Sb4As2Te3 [P-3m1] was studied in r²SCAN+rVV10, where its volumetric mass density equals 6.52 g/cm^3, its cohesion energy equals 2.79 eV atom⁻¹ and its Fermi-level density of states equals 0.026 per eV per atom. LuCo2Si2 [I4/mmm] was studied in DFT (PBE), where its bulk modulus equals 154 GPa. Measurements on Tm2Mn2O7 (Fd-3m) find a saturation moment per atom of 0.8636 μB (powder, 5 K, magnetization versus field). pyrochlore Tm2Mn2O7 was studied in r²SCAN+U (remark: 4f moments left out), where its maximum local moment m_max equals 2.69 μ_B, its magnetization equals 0.59 T and its E(lowest non-FM order) − E(FM) equals 7 meV per magnetic atom. Within r2SCAN meta-GGA, NbV2In [Fm-3m] is found to have a total magnetic moment per atom of 0.00 μB/atom. Within G₀W₀@HSE06, Ge4P3H7 [R3] (start: HSE06) is found to have a minimum direct G0W0 band gap (HSE06 starting point) of 5.03 eV and an excess of the smallest direct quasiparticle bandgap over the fundamental one in one-shot GW from HSE06 of 0.18 eV. TbCoBeSi [Cmcm] was studied in DFT (PBE), where its volumetric mass density equals 6.85 g/cm^3, its E_hull (compound itself excluded from the hull) equals 77 meV atom⁻¹ and its Fermi-level density of states equals 0.62 per eV per atom. Within r²SCAN+U, Fe3IrF12 [R-3c] is found to have a cell volume per atom of 12.4 Å^3/atom. Mg2MnAs2 [Ibam] was studied in DFT (PBE), where its E_f equals -0.47 eV atom⁻¹. Cs2Mn4F13 [P1] was studied in DFT (PBE), where its calculated energy band gap equals 0.31 eV. ZnSnN2 [Pm] was studied in mBJ, where its calculated minimum direct gap minus fundamental gap with the modified Becke–Johnson potential equals 0.00 eV. Within r2SCAN meta-GGA, NaHfOsH6 [F-43m] is found to have a maximum local moment m_max of 0.29 μ_B, a magnetization of 0.12 T, a magnitude of the spin polarisation P at the Fermi energy of 61 % and an E(lowest non-FM order) − E(FM) of 26 meV per magnetic atom. Within r2SCAN meta-GGA, Eu3Cu2P2N [I4/mmm] (remark: the magnetic order is undecided) is found to have a total magnetic moment per atom of 2.52 μB/atom. LiCaRh2In2 [P2_1/m] was studied in r2SCAN meta-GGA, where its shear modulus equals 16 GPa and its elastic modulus equals 45 GPa. Pb2HgCrO6 [Cmc2_1] was studied in r2SCAN meta-GGA, where its total magnetic moment per atom equals 0.00 μB/atom. LiAuI2 [P-42m] was studied in r²SCAN+D4, where its cell volume per atom equals 33.5 Å^3/atom. SrPdGe [Pnma] was studied in r2SCAN meta-GGA, where its volumetric mass density equals 6.75 g/cm^3, its E_hull (compound itself excluded from the hull) equals 92 meV atom⁻¹ and its Fermi-level density of states equals 0.55 per eV per atom.